Simulation summary

Formula	Space group	experiment	Theory	Atomic volume [A^3/atom]
cubic Ca8Pt	No. 225	-	DFT (r2SCAN)	39.5
LaSiO3F	P-62c	volume = 13.15 Å³/atom (diffraction)	DFT (r2SCAN)	13.1
monoclinic calcium thiocyanate	No. 15	volume = 17.37 Å³/atom (diffraction)	r2SCAN+rVV10	16.8
cubic ErLaPt4	No. 216	-	DFT-PBEsol	18.7